First-principles data

ReAlSi (space group Fmm2) by DFT (r2SCAN) -> volume per atom 13.4 Å^3/atom
LaCrF$_6$ (space group R$\bar{3}$) by DFT (PBEsol) -> volume per atom 11.6 Å^3/atom
Cu$_2$HgS$_3$ (space group Imm2) by DFT (r2SCAN) -> volume per atom 19.7 Å^3/atom
PbPd2Te6 (space group P-3m1) by DFT (r2SCAN) -> volume per atom 27.5 Å^3/atom
LaMg$_2$Cd (space group Fm$\bar{3}$m) by DFT (PBE) -> volume per atom 25.3 Å^3/atom
Mg3ZnO4 (space group Cmmm) by DFT (r2SCAN) -> volume per atom 9.4 Å^3/atom
ZrGa$_2$ (space group Fd$\bar{3}$m) by DFT (PBE) -> volume per atom 17.4 Å^3/atom; vs measured: ZrGa2 (Cmmm): volume = 17.69 Å³/atom (diffraction)
NaMoF$_6$ (space group C2/m) by r2SCAN+U -> volume per atom 16.6 Å^3/atom; vs measured: NaMoF6 (Fm-3m): volume = 17.19 Å³/atom (diffraction)
Li$_3$SrPb$_2$ (space group P6/mmm) by DFT (PBEsol) -> volume per atom 25.4 Å^3/atom
YScAu (space group Pnma) by DFT (r2SCAN) -> volume per atom 23.8 Å^3/atom
NaPb$_2$BrF$_4$ (space group P4/mmm) by DFT (r2SCAN) -> volume per atom 18.8 Å^3/atom
AsTeI (space group P-3m1) by r2SCAN+rVV10 -> volume per atom 32.1 Å^3/atom